First-principles data

cubic CoNi3Se4 [P-43m], -1.5% equibiaxial strain in (110) by DFT-PBEsol → DOS near EF (about ±0.2 eV) 0.776 states/eV per atom, spin polarization near EF 29.13 %, largest local magnetic moment (spin contribution) 0.969 Bohr magnetons, μ_orb of the most magnetic element 0.036 Bohr magnetons, E(ε) − E(0) 1.999 meV atom⁻¹, average in-plane stress (tensile positive) -1.166 GPa
orthorhombic Rb3AuGe4 [Pmmn] by DFT-PBEsol → cell volume per atom 32.2 Å³ per atom [measured: volume 32.68 Å³/atom (diffraction)]
orthorhombic Y2Sc2BiSe3 [Cmmm] by DFT (r2SCAN) → cell volume per atom 24.0 Å³ per atom
monoclinic MgCd2Sc6Ga3 [C2/m] by r2SCAN+SOC → DOS near EF (about ±0.4 eV) 0.651 states/eV per atom